(010) Si5CGe4 surface in Cm, 3.7 Å thick by DFT-LDA (remark: doubtful: it includes the strain energy of another functional's geometry) → γ_surf 1.1 J m⁻²
ordered WS1.5Te0.5 in P2/m, neutral tellurium on the tungsten site (Te_{W}) (next to 5 S and 1 Te), relative to the pure elements, supercell of 24 atoms by r2SCAN+D3(BJ) → energy of formation 5.8 eV
Ag3Cu2InSn2 in Pm, cadmium on the silver site (Cd_{Ag}) (next to 2 Ag, 4 Cu, 2 In and 3 Sn), substituted fraction x = 1/12 by SG4 (remark: doubtful: it includes the strain energy of another functional's geometry) → substitution energy 0.3 eV
WCr3, (110)-oriented slab, approximately 8 Å thick by r²SCAN → density of states within about 0.2 eV of the Fermi energy 0.966 states/eV per atom
(100) Pd5Au2Sb surface in I4/mmm, 10.2 Å thick by r²SCAN → avg. NN distance rNN 2.739 Å, geometric slab thickness excluding atomic radii 8.236 Å, shortest interatomic distance 2.654 Å
(100) PdZn3 surface in I4/mmm, 5.5 Å thick by GGA-PBEsol → γ_surf 1.5 J m⁻²
Ta4Ru3RhGa2Al2 in Imm2 by SevenNet-l3i5 (machine-learned potential) → V/N 15 A^3/atom
Mn2CuAs2O8 in P-1 by PBEsol+DMFT → largest lasting magnetic moment of any d shell in the paramagnetic regime 4.848 μB, largest instantaneous d-shell magnetic moment 4.863 μB
AlAsO4 in Cmmm by vdW-DF3-opt1 → V/N 9 A^3/atom [observed: AlAsO4 (P3121): volume = 13.66 Å³/atom (diffraction)]
(010) Rb2CaZn2Se4 surface in C2/m, 8.2 Å thick by BEEF-vdW → conduction band minimum below the vacuum level 3.4 eV
(110) Y2ScInN4 surface in Pmm2, 8.4 Å thick by r²SCAN → γ_surf 2.2 J m⁻²
(100) stannite Cu2CdSiTe4 surface in I-42m, 15.2 Å thick by TM → calculated E_gap 0.7 eV
(001) W3GaAl3Ge2 surface in C2, 13.3 Å thick by GGA-PBEsol → density of states within about 0.2 eV of the Fermi energy 0.465 states/eV per atom
CuF3, O substituting for F in a sheet, 1 in 24 by HISS → calculated maximum gap around the Fermi energy 4.076 eV, calculated occupied-unoccupied gap 4.076 eV, cell spin magnetic moment 17 μB, max. atomic spin moment ms 1.354 μB
Ag3AsO4 in R3c by GGA-PBEsol → strong-absorption edge at α = 10 × 10⁴ cm⁻¹ 2.223 eV, reflectance (589 nm) 19.11 %, n at 589 nm 2.479, absorption index k at 589 nm 0.395, n at 193 nm 1.799, absorption index k at 193 nm 1.237
(11-20) Cs2SiH6 surface in P-3m1, 5.7 Å thick by HISS+SOC (remark: doubtful: it includes the strain energy of another functional's geometry) → γ_surf 0.3 J m⁻²
chalcopyrite AgAlSe2 by HSE → calculated maximum gap around the Fermi energy 2.326 eV, calculated occupied-unoccupied gap 2.326 eV [observed: band gap = 2.55 eV]
(110) La2O surface in P4/mmm, 7.7 Å thick by BEEF-vdW → calculated E_gap 0.0 eV
Cs2RbI3 in Immm by GGA-PBEsol → bulk modulus B0 10 GPa
(110) NbW2Ge2Si4 surface in I4mm, 4.6 Å thick by HSE → density of states within about 0.2 eV of the Fermi energy 0.416 states/eV per atom
YSi2 in P6/mmm, (10-11) surface, 13.1 Å film by GGA-PBEsol → density of states within about 0.2 eV of the Fermi energy 0.513 states/eV per atom
(010) PtAuAg2 surface in C2/m, 7.1 Å thick by DFT-LDA (remark: doubtful) → density of states within about 0.2 eV of the Fermi energy 0.360 states/eV per atom
Ti7Fe4Co2 in C2/m by GGA-PBEsol → V/N 13 A^3/atom
SiC in Amm2 by optB88-vdW → calculated maximum gap around the Fermi energy 0.507 eV, calculated occupied-unoccupied gap 0.507 eV [observed: SiC (hexagonal, P63mc): band gap = 3.0 eV (293 K)]
La3Zn8GaIn3 in P-1, middle pair by HSE → density of states within about 0.4 eV of the Fermi energy 0.335 states/eV per atom
K2HSBr in P21/m by HSE → unit-cell edge length a 6.661 Å, lattice constant b 4.857 Å, c lattice constant 9.064 Å, volumetric mass density 2.180 g/cm3, avg. NN distance rNN 2.355 Å, lattice parameter β (conventional cell) 96.67 °
Ba6Sc3AlO12 in Amm2 by r²SCAN → effective mass of electrons 1.04 m0
NbNiSi2 in P4/nmm, neutral missing silicon atom (v_{Si}) (8-fold site), 32-atom supercell by GGA-PBEsol (remark: doubtful) → cell spin magnetic moment 0.785 μB
(10-10) Sc8Te surface in P-62m, 7.2 Å thick by HSE03 (remark: doubtful: it includes the strain energy of another functional's geometry) → γ_surf 1.4 J m⁻²
(110) RbSnCl2I surface in P-1, 18.4 Å thick by HSE → conduction band minimum below the vacuum level 3.1 eV
CaZrF6 in Cmme, neutral calcium on the zirconium site (Ca_{Zr}), 32-atom supercell by BEEF-vdW (remark: doubtful: the cell's symmetry or starting geometry may have kept it from a lower structure) → max. atomic spin moment ms 0.246 μB
BaRuIrGe2 in I-4m2 by r²SCAN → unit-cell edge length a 4.295 Å, c lattice constant 11.41 Å, volumetric mass density 9.091 g/cm3, avg. NN distance rNN 2.646 Å, shortest interatomic distance 2.437 Å